Simulation summary

crystal  symmetry  functional  theoretical bandgap energy [eV]  experimental value
Ag2ZrSe3  C2/m  r²SCAN+rVV10  0.58  -
In₂ZnS₄  P2₁  HSE06 hybrid DFT  2.31  In2ZnS4 (hexagonal, P63mc): band gap 2.4 eV (powder, UV-vis diffuse reflectance)